Computed values

At the r2SCAN level, SrCd2Si2 in P-3m1, no. 164 shows a near-Fermi-level density of states (DOS, window half-width ≈ 0.2 eV) of 0.635 states/eV per atom.
According to PBEsol, CoAs in P63/mmc has a near-Fermi-level density of states (DOS, window half-width ≈ 0.2 eV) of 0.616 states/eV per atom, a mean Fermi velocity ⟨vF⟩ of 4.775 10⁵ m/s, a direction-averaged Drude plasma frequency of 5.742 eV, an unscreened plasma energy in the basal plane of 6.001 eV, an ωp ∥ c of 5.185 eV and a directionally averaged resistivity–mean free path product of 8.157 10⁻¹⁶ Ω m².
At the PBE level, rock-salt carborundum in Fm-3m, no. 225 shows a near-Fermi-level density of states (DOS, window half-width ≈ 0.2 eV) of 0.139 states/eV per atom.
At the PBEsol level, Mo3NbN4 in P4/mmm, no. 123 shows a near-Fermi-level density of states (DOS, window half-width ≈ 0.2 eV) of 0.654 states/eV per atom.
According to r2SCAN, CdCuP in P63/mmc, no. 194 has a near-Fermi-level density of states (DOS, window half-width ≈ 0.2 eV) of 0.255 states/eV per atom, a direction-averaged Drude plasma frequency of 4.407 eV, an unscreened plasma energy in the basal plane of 4.502 eV, an ωp ∥ c of 4.211 eV, a directionally averaged resistivity–mean free path product of 18.25 10⁻¹⁶ Ω m² and an in-plane ρλ product of 17.20 10⁻¹⁶ Ω m².
At the optB88-vdW level, B20 PdGa shows a near-Fermi-level density of states (DOS, window half-width ≈ 0.2 eV) of 0.268 states/eV per atom.
According to WC, TaRu2Ga in Fm-3m (on the lattice of TaNi2Ga) has a near-Fermi-level density of states (DOS, window half-width ≈ 0.2 eV) of 0.049 states/eV per atom.
At the revPBE level, fcc copper (under an applied pressure of 3 GPa) shows a near-Fermi-level density of states (DOS, window half-width ≈ 0.2 eV) of 0.284 states/eV per atom and a mean Fermi velocity ⟨vF⟩ of 11.38 10⁵ m/s.
At the WC level, Heusler YCu2In in Fm-3m, no. 225 shows a near-Fermi-level density of states (DOS, window half-width ≈ 0.2 eV) of 0.344 states/eV per atom and a mean Fermi velocity ⟨vF⟩ of 6.773 10⁵ m/s.
At the PBEsol level, TaNbC in P3m1, no. 156 shows a near-Fermi-level density of states (DOS, window half-width ≈ 0.2 eV) of 0.305 states/eV per atom, a mean Fermi velocity ⟨vF⟩ of 3.448 10⁵ m/s, a Voigt–Reuss–Hill shear modulus of 125.5 GPa, a modulus of elasticity (Hill average) of 323.2 GPa, an elastic stiffness c11 of 463.8 GPa and an elastic stiffness c12 of 159.0 GPa.
Measurements on W (Im-3m) find a plasma energy of 6.4 eV. Measurements on W (Im-3m) find a product of resistivity and mean free path of 10.1 10⁻¹⁶ Ω m² (film, by Fuchs' model, Fuchs-Sondheimer fit of resistivity against thickness). At the PBE level, bcc wolfram shows a near-Fermi-level density of states (DOS, window half-width ≈ 0.2 eV) of 0.458 states/eV per atom, a mean Fermi velocity ⟨vF⟩ of 8.263 10⁵ m/s, a direction-averaged Drude plasma frequency of 7.780 eV and a directionally averaged resistivity–mean free path product of 7.961 10⁻¹⁶ Ω m².
According to PBEsol, HfMoTi2N4 in I-4m2 has a near-Fermi-level density of states (DOS, window half-width ≈ 0.2 eV) of 0.550 states/eV per atom.